- zinc sulfide (space group P6₃mc, hexagonal), under uniaxial strain of +0.5% in the [11̄00] direction: Stillinger-Weber (force field) volume 20 Å³/atom [experimental value: unstrained ZnS (16-layer polytype, P63mc): volume = 19.78 Å³/atom (diffraction)]
- wurtzite InAs (space group P63mc), +0.8% uniaxial strain along [0001]: SCAN0 volume 28 Å³/atom [experimental value: unstrained InAs (F-43m): volume = 27.79 Å³/atom (diffraction)]